First-principles data

1. Ru2PtAg (space group P3m1, No. 156), 4 GPa: DFT-LDA atomic volume 14.1 Å^3/atom
2. Pb5SSe2Te2 (space group R3m, No. 160), biaxial ε∥ = +2.4%, (0001) plane: optB88-vdW atomic volume 32.3 Å^3/atom
3. Na3CuO3 (space group P42/mnm, No. 136), biaxial ε∥ = +1.5%, (110) plane: DFT (PBEsol) atomic volume 13.6 Å^3/atom; vs observed: unstrained Na3CuO3 (Cmce): volume = 12.85 Å³/atom (diffraction)
4. CdZnTe2 (space group P3m1, No. 156): bond-order (force field) atomic volume 30.7 Å^3/atom
5. CdZnO2 (space group P-4m2, No. 115): WC atomic volume 13.9 Å^3/atom
6. RbVF6 (space group P42/mcm, No. 132): PBE+U atomic volume 18.4 Å^3/atom
7. In2O3 (space group Pnma): r2SCAN meta-GGA atomic volume 11.9 Å^3/atom; vs observed: In2O3 (R-3c): volume = 12.61 Å³/atom (diffraction)
8. CsCl-type RhIn: DFT-LDA atomic volume 15.7 Å^3/atom; vs observed: volume = 16.32 Å³/atom (diffraction)
9. TaWCr2P4 (space group Amm2), at 6 GPa: r2SCAN meta-GGA atomic volume 13.3 Å^3/atom
10. ScZr2Al (space group Fm-3m, No. 225): PET-OMat-S (machine-learned potential) atomic volume 21.1 Å^3/atom
11. Ti2NBr (space group P-6m2, No. 187): PET-OMAD-S (machine-learned potential) atomic volume 13.2 Å^3/atom
12. 2H-molybdenum ditelluride (space group P63/mmc, No. 194), 1.5 GPa: r²SCAN+rVV10 atomic volume 24.8 Å^3/atom; vs observed: MoTe2 (P63/mmc) at ambient pressure: volume = 24.96 Å³/atom (diffraction)
13. cadmium telluride, uniaxial [001] strain of -1%: SCAN atomic volume 34.4 Å^3/atom; vs observed: unstrained CdTe (F-43m): volume = 34.01 Å³/atom (diffraction)
14. aluminum nitride (space group P-6m2, No. 187), 3 GPa: DFT (PBE) atomic volume 8.9 Å^3/atom; vs observed: AlN (P63mc) at ambient pressure: volume = 10.43 Å³/atom (diffraction)
15. Ge4Se3Te (space group Pm, No. 6), biaxial ε∥ = -2.4%, (001) plane: r²SCAN+rVV10 atomic volume 24.1 Å^3/atom
16. BaSrZr2O6 (space group Amm2, No. 38): DFT (PBE) atomic volume 14.8 Å^3/atom